First-principles data

Sr<sub>4</sub>(CN<sub>2</sub>)N<sub>2</sub> (Pnma) | r²SCAN with the gap of HSE06, with independent particles | highest principal refractive index at 1550 nm: 2.28
Ca5Ge3O11 (P-1) | r²SCANh | volume: 13.6 Å³/atom; vs observed: volume 13.60 Å³/atom (diffraction)
Ti<sub>3</sub>MoB<sub>4</sub> (Pm) | r2SCAN meta-GGA | shear modulus: 205 GPa | Young's modulus: 480 GPa
YScO<sub>2</sub>(O<sub>2</sub>) (Cm) | r2SCAN meta-GGA | shear modulus: 75 GPa | Young's modulus: 196 GPa
Mg<sub>3</sub>Mn<sub>5</sub>O<sub>4</sub>(BO<sub>3</sub>)<sub>4</sub> (P1) | r2SCAN meta-GGA | density: 3.90 g/cm³ | energy above competing phases: -3 meV/atom | cohesive energy: 5.77 eV/atom
Ba<sub>6</sub>ZrS<sub>8</sub> (Fm-3m) | r2SCAN meta-GGA | lattice thermal conductivity in its best direction at 300 K by the Boltzmann equation in r2SCAN: 2.43 W/(m K)
Cu8Ga (I4/mmm) | r2SCAN meta-GGA | net magnetic moment: 0.00 μB/atom
Cr<sub>2</sub>AlB<sub>2</sub> (Cmmm), (010) slab | r2SCAN meta-GGA | work function: 4.04 eV
(NO<sub>2</sub>)TaF<sub>6</sub> (Cmmm), (101) slab | r²SCAN+rVV10 | surface energy: 0.27 J/m2
Ag<sub>2</sub>PbCdTe<sub>3</sub>S (Cm), (110) slab | r²SCAN+rVV10 | surface energy: 0.39 J/m2
Cu<sub>4</sub>ZrTe<sub>4</sub> (I-42m) | r2SCAN meta-GGA | shear modulus: 29 GPa | Young's modulus: 74 GPa
HfMoO<sub>4</sub> (C2/m), (20-1) slab | DFT (PBEsol) | work function: 5.04 eV
Pt<sub>7</sub>Ag<sub>4</sub> (C2/m) | r2SCAN meta-GGA | net magnetic moment: 0.00 μB/atom
Cu<sub>3</sub>Co<sub>3</sub>Te<sub>2</sub>O<sub>12</sub> (R-3) | r²SCAN+U | largest atomic moment: 2.59 μB | magnetisation: 0.00 T | lead of parallel spins over the best other order: -8 meV per magnetic atom
Hf<sub>2</sub>(CN<sub>2</sub>)N<sub>2</sub> (P-3m1) | HSE06 hybrid DFT | computed band gap: 3.56 eV
RhNbO<sub>4</sub> (I4<sub>1</sub>md) | r²SCAN, without spin-orbit coupling, over all directions | mean electron effective mass: 2.27 m_e